{"formula": "CuGaRbAs2", "sg": "P-4m2, #115", "case": "at 4 GPa", "xc": "rSCAN", "remark": "doubtful", "density of states within about 0.2 eV of the Fermi level [states/eV per atom]": 0.184}
{"formula": "Nb2AsP3", "sg": "Cm", "xc": "PBEsol", "remark": "without LO-TO splitting", "top optical phonon [cm-1]": 393}
{"formula": "PbAl", "sg": "R-3m, #166", "xc": "PET-OMAD-S (machine-learned potential)", "energy of formation [eV/atom]": 0.3}
{"formula": "GaIn2N3", "sg": "Cc, #9", "xc": "PBE", "volume [Å³/atom]": 14}
{"formula": "AlGa2P2Sb", "sg": "I-4m2, #119", "xc": "PET-MAD-S 1.6 (machine-learned potential)", "lowest optical phonon at the zone centre (negative if imaginary) [cm⁻¹]": 73.95}
{"formula": "NiCoSi2", "sg": "Pmn2_1, #31", "xc": "PBE", "remark": "doubtful: it includes the strain energy of another functional's geometry", "energy of formation [eV/atom]": -0.5}
{"formula": "BaSrCu2O4", "sg": "Amm2", "case": "-1.6% uniaxial strain along [100]", "xc": "PBEsol", "density of states within about 0.2 eV of the Fermi level [states/eV per atom]": 0.180}
{"formula": "MnHfSr2O6", "sg": "P4/mmm, #123", "case": "+4.5% uniaxial strain along [100], other dimensions held", "xc": "PBE", "remark": "not the ground state; doubtful", "density of states within about 0.2 eV of the Fermi level [states/eV per atom]": 0.211, "spin polarisation near the Fermi level [%]": 73.67}
{"formula": "NiTiGe", "sg": "Pnma, #62", "xc": "PBEsol", "energy of formation [eV/atom]": -0.7}
{"formula": "Zn2Te3O8", "sg": "C2/c", "case": "+1% biaxial strain in the (001) plane", "xc": "PBEsol", "volume [Å³/atom]": 15, "lab value": "unstrained Zn2Te3O8 (C2/c): volume = 14.82 Å³/atom (diffraction)"}
{"formula": "MoSeTe", "sg": "P-6m2, #187", "xc": "MACE-MPA-0+D3(BJ) (machine-learned potential)", "remark": "without LO-TO splitting", "top optical phonon [cm-1]": 316}
{"formula": "GeTe", "case": "sheet", "xc": "HSE06@PBE", "calculated band gap [eV]": 0.9}
{"formula": "rock-salt cadmium sulfide", "sg": "Fm-3m, #225", "xc": "PBE", "bulk modulus [GPa]": 72, "lab value": "CdS (P63mc): bulk modulus = 62 GPa"}
{"formula": "Ga3AlAs4", "sg": "Amm2", "case": "at 6 GPa", "xc": "PBE", "volume [Å³/atom]": 22}
{"formula": "CoRh", "sg": "P-6m2, #187", "case": "+2% biaxial strain in the (0001) plane", "xc": "PBEsol", "density of states within about 0.2 eV of the Fermi level [states/eV per atom]": 1.196, "mean Fermi velocity [10⁵ m/s]": 3.346, "spin polarisation near the Fermi level [%]": -5.14, "largest spin moment on one atom [μB]": 1.950, "energy relative to the unstrained cell [meV/atom]": 15.01, "mean in-plane stress, positive in tension [GPa]": 9.301}
{"formula": "HfNbC2", "sg": "P4/mmm", "case": "+3% biaxial strain in the (001) plane", "xc": "PET-OMat-S (machine-learned potential)", "energy relative to the unstrained cell [meV/atom]": 36.81, "mean in-plane stress, positive in tension [GPa]": 15.43}
{"formula": "Al2Hf5C3", "sg": "R-3m, #166", "case": "at 4 GPa", "xc": "r²SCAN", "density of states within about 0.2 eV of the Fermi level [states/eV per atom]": 0.256}
{"formula": "Ni2PdCoGe4", "sg": "Pm, #6", "xc": "SevenNet-0 (machine-learned potential)", "energy of formation [eV/atom]": -0.3}
{"formula": "FeSr2I6", "sg": "Fm-3m, #225", "case": "at 6 GPa", "xc": "LDA", "lattice constant a [Å]": 10.01, "density [g/cm³]": 6.575, "mean distance to the nearest neighbour [Å]": 2.713, "shortest distance from I to its first shell of neighbours [Å]": 2.477, "longest distance from I to its first shell of neighbours [Å]": 2.477, "change in volume [%]": -11.75}
{"formula": "BiInS3", "sg": "R3c", "xc": "PBEsol", "hole mass (harmonic mean over directions) [m_e]": 0.767, "shear modulus (Hill average) [GPa]": 15.86, "Young's modulus (Hill average) [GPa]": 43.73, "elastic constant C11 [GPa]": 91.49, "elastic constant C12 [GPa]": 63.42}
{"formula": "Cd4SSe2Te", "sg": "P3m1", "case": "+1.5% biaxial strain in the (0001) plane, other dimensions held", "xc": "r²SCAN", "mean distance to the nearest neighbour [Å]": 2.666, "shortest distance from Se to its first shell of neighbours [Å]": 2.684, "longest distance from Se to its first shell of neighbours [Å]": 2.697}
{"formula": "Nb2VHfN4", "sg": "P2/m, #10", "case": "-0.8% biaxial strain in the (100) plane", "xc": "PET-OMAD-S (machine-learned potential)", "energy relative to the unstrained cell [meV/atom]": 1.720, "mean in-plane stress, positive in tension [GPa]": -3.284}
{"formula": "AuYO3", "sg": "R32, #155", "xc": "MACE-MPA-0 (machine-learned potential)", "energy of formation [eV/atom]": -1.6}
{"formula": "ordered CdSe0.5Te0.5", "sg": "R-3m, #166", "xc": "PBE", "density of states within about 0.2 eV of the Fermi level [states/eV per atom]": 0.310, "mean Fermi velocity [10⁵ m/s]": 4.483}
{"formula": "TiHfPb2O6", "sg": "Pmm2, #25", "xc": "MACE-MPA-0+D3(BJ) (machine-learned potential)", "remark": "without LO-TO splitting", "top optical phonon [cm-1]": 703}
{"formula": "NbTaY2O8", "sg": "C2, #5", "case": "-3% uniaxial strain along [010]", "xc": "r²SCAN", "longest distance from Ta to its first shell of neighbours [Å]": 1.940, "mean transverse strain [%]": 0.630}
{"formula": "ordered Si0.5Ge0.25Sn0.25", "sg": "P3m1, #156", "xc": "PET-OMat-S (machine-learned potential)", "volume [Å³/atom]": 25}
{"formula": "Cu3Ni2", "sg": "C2/m, #12", "case": "+1.5% biaxial strain in the (100) plane", "xc": "PBEsol", "lattice constant a [Å]": 8.269, "lattice constant b [Å]": 2.522, "lattice constant c [Å]": 6.186, "density [g/cm³]": 9.242, "mean distance to the nearest neighbour [Å]": 2.468, "shortest distance from Ni to its first shell of neighbours [Å]": 2.457}
{"formula": "Al2LuLaO6", "sg": "R32, #155", "xc": "PBEsol", "hole mass (harmonic mean over directions) [m_e]": 0.919}
{"formula": "Nb2O5", "sg": "I4/mmm", "case": "at 1.5 GPa", "xc": "LDA", "remark": "doubtful", "mean electron mass [m_e]": 0.32, "lab value": "Nb2O5 (α): electron mass = 4 m_e (oxygen-deficient, n-type, Seebeck effect)"}
{"formula": "B8 aluminum arsenide", "xc": "PBEsol", "volume [Å³/atom]": 18, "lab value": "AlAs (F-43m): volume = 22.67 Å³/atom (diffraction)"}
{"formula": "BaSrTi2O6 (BST50)", "sg": "P4/mmm, #123", "case": "-2.4% uniaxial strain along [110]", "xc": "AM05", "calculated smallest direct gap [eV]": 1.829, "lab value": "BaSrTi2O6 (alloy, Pm-3m): smallest direct gap = 3.96 eV (film, optical transmittance)"}